ordered WS0.5Se1.5 (space group P2/m, No. 10), +2% (001) biaxial strain, out-of-plane dimension fixed
functional: PBE+D3(BJ)
strain energy: 11.36 meV atom⁻¹
average in-plane normal stress (+ tensile, − compressive): 4.641 GPa

Sm2Co18Si4C3 (space group C2/m, No. 12)
functional: GGA-PBE
mean atomic volume: 12 Å^3/atom

perovskite YCrO3, (001) biaxial strain, ε = -0.5%
functional: MACE-MPA-0 (machine-learned potential)
remark: not the ground state
strain energy: 0.573 meV atom⁻¹
average in-plane normal stress (+ tensile, − compressive): -1.615 GPa

In3AlSb4 (space group Cm), Cm order with 33% unlike pairs
functional: optB88-vdW
remark: doubtful: it includes the strain energy of another functional's geometry
E_form: -0.1 eV/atom

Pb2MgBr6 (space group P-3m1, No. 164)
functional: PET-OMAD-S (machine-learned potential)
E_form: -1.1 eV/atom

cubic perovskite PbSnO3
functional: HSE03
computed energy gap: 2.9 eV
lab value: PbSnO3 (Fd-3m): band gap = 2.8 eV (powder, UV-vis diffuse reflectance)

ordered Sr0.5Ca0.5O (space group P-6m2, No. 187)
functional: HSE06@PBE
computed energy gap: 4.9 eV

HgGeSeTe (space group P4/mmm, No. 123)
functional: DFT-LDA
mean density of states in a window of roughly ±0.2 eV centred on EF: 0.323 states/eV per atom
mean Fermi velocity ⟨vF⟩: 6.287 10⁵ m/s
shear modulus (VRH average): 28.88 GPa
isotropic Young's modulus in the Voigt–Reuss–Hill (VRH) scheme: 75.84 GPa
elastic modulus C11: 114.4 GPa
elastic modulus C12: 64.03 GPa

AgInPCl (space group P-6m2), at 6 GPa
functional: SCAN
computed energy gap: 0.0 eV

4H-SiC, (0001) biaxial strain, ε = +3%
functional: GGA-PBEsol
mean atomic volume: 11 Å^3/atom
lab value: unstrained SiC (R3m): volume = 10.33 Å³/atom (diffraction)

MoSnS4 (space group P2/m, No. 10)
functional: rVV10
mean atomic volume: 22 Å^3/atom

Li2O (space group Fm-3m, No. 225), +3.6% (110) biaxial strain, out-of-plane dimension fixed
functional: GGA-PBEsol
strain energy: 11.12 meV atom⁻¹
average in-plane normal stress (+ tensile, − compressive): 6.473 GPa

ordered Sn0.5Ge0.5O2 (space group I4_1md, No. 109)
functional: GGA-PBEsol
lattice constant a: 6.527 Å
unit-cell parameter c: 6.106 Å
volumetric mass density: 6.519 g/cm³
nearest-neighbor distance averaged over all atoms: 1.914 Å
shortest Sn–neighbor distance in the first coordination shell: 2.027 Å
longest Sn bond length in the first coordination shell: 2.066 Å

Pb2SnSe2Te (space group Imm2, No. 44)
functional: GGA-PBE
remark: doubtful: it includes the strain energy of another functional's geometry
E_form: -0.4 eV/atom

LiAgTa2O6 (space group R3, No. 146), -1.5% (0001) biaxial strain, out-of-plane dimension fixed
functional: HSE06@PBE
computed direct band gap: 4.140 eV

WMo2 (space group P-3m1, No. 164), (0001) biaxial strain, ε = +1%
functional: DFT-LDA
mean density of states in a window of roughly ±0.2 eV centred on EF: 0.579 states/eV per atom
mean Fermi velocity ⟨vF⟩: 7.461 10⁵ m/s
strain energy: 4.087 meV atom⁻¹
average in-plane normal stress (+ tensile, − compressive): 4.452 GPa

Ga3P2N (space group Cc, No. 9)
functional: PBE0@PBE
computed direct band gap: 2.612 eV

GeSiCSn (space group Pmm2, No. 25), at p = 4 GPa
functional: SCAN
mean density of states in a window of roughly ±0.2 eV centred on EF: 0.241 states/eV per atom
mean Fermi velocity ⟨vF⟩: 9.000 10⁵ m/s

galena (PbS) (space group Fm-3m), +0.75% biaxial strain in the (001) plane
functional: PET-OMat-S (machine-learned potential)
remark: without LO-TO splitting
top zone-centre optical mode: 44 cm-1
lab value: unstrained PbS (Fm-3m): highest zone-centre phonon = 65 cm⁻¹ (at 300 K)

NaLa4NiO8 (space group Cmmm)
functional: r²SCAN
largest atomic spin magnetic moment: 0.830 μ_B

ordered Hf0.25Zr0.75O2 (space group Immm, No. 71)
functional: GGA-PBE
remark: doubtful
electron band mass: 0.85 m_0

ordered SnS0.25Se0.5Te0.25 (space group Pmmm, No. 47)
functional: GGA-PBEsol
mean atomic volume: 27 Å^3/atom

ordered In0.5Al0.5Sb (space group P-4m2, No. 115), -0.5% axial strain in the [100] direction
functional: PBE0
computed direct band gap: 1.930 eV

skutterudite IrSb3
functional: r²SCAN
frequency of the lowest Γ-point optical mode (negative values denote imaginary frequencies): 85.47 cm-1

LiGaSe2 (space group R3m)
functional: GGA-PBE
lattice constant a: 4.055 Å
unit-cell parameter c: 20.38 Å
volumetric mass density: 4.026 g/cm³
nearest-neighbor distance averaged over all atoms: 2.411 Å
shortest Ga–neighbor distance in the first coordination shell: 2.317 Å
longest Ga bond length in the first coordination shell: 2.580 Å
lab value: LiGaSe2 (Pna21): density = 4.24 g/cm³ (single crystal, calculated from X-ray cell)

CdCuO2 (space group P-4m2, No. 115)
functional: PET-OMat-S (machine-learned potential)
shear modulus (VRH average): 30.08 GPa
isotropic Young's modulus in the Voigt–Reuss–Hill (VRH) scheme: 82.49 GPa
elastic modulus C11: 226.8 GPa
elastic modulus C12: 174.9 GPa
elastic modulus C13: 75.45 GPa
elastic modulus C33: 81.82 GPa

VO2 (space group P42/mnm), on the lattice of TaO2
functional: GGA-PBE
mean density of states in a window of roughly ±0.2 eV centred on EF: 0.591 states/eV per atom
DOS spin polarization near EF: 99.87 %
largest atomic spin magnetic moment: 1.276 μ_B

Rb4SeS4 (space group P-43m, No. 215), +1.5% [110]/[001] shear strain
functional: HSE06@PBE
computed energy gap: 1.9 eV

SrMgTi2O6 (space group Fm-3m)
functional: MACE-MPA-0 (machine-learned potential)
shear modulus (VRH average): 95.84 GPa
isotropic Young's modulus in the Voigt–Reuss–Hill (VRH) scheme: 244.3 GPa
elastic modulus C11: 324.5 GPa
elastic modulus C12: 108.8 GPa
elastic modulus C44: 88.56 GPa
Poisson's ratio from the Hill-averaged bulk and shear moduli: 0.275

Ta2NbCrV2C4 (space group Pm, No. 6)
functional: GGA-PBE
mean density of states in a window of roughly ±0.2 eV centred on EF: 0.595 states/eV per atom
DOS spin polarization near EF: 4.74 %
largest atomic spin magnetic moment: 0.260 μ_B

B1 MgS
functional: GW (G0W0@PBE)
computed direct band gap: 5.034 eV

TiN, at the lattice parameters of TiC
functional: GGA-PBE
remark: without LO-TO splitting
top zone-centre optical mode: 441 cm-1